Computed values

Formula & Symmetry & System & Theory & Volume [Å³/atom] & expt. \\
\hline
vacancy-ordered double perovskite cesium hexachlorostannate(IV) & - & at a pressure of 2 GPa & PET-OMAD-S (machine-learned potential) & 27 & Cs2SnCl6 (Fm-3m) at ambient pressure: volume = 30.78 Å³/atom (diffraction) \\
Ge$_3$Si$_2$ & R3m & (100) in-plane biaxial strain of -1.5% & SevenNet-l3i5 (machine-learned potential) & 22 & - \\
ZnCd$_2$MgS$_4$ & P3m1 & - & GGA-PBEsol & 23 & - \\
cubic LaAlO3 & Pm-3m & +1% biaxial strain in the (001) plane & GGA-PBE & 11 & unstrained LaAlO3 (Pm-3m): volume = 11.11 Å³/atom (diffraction) \\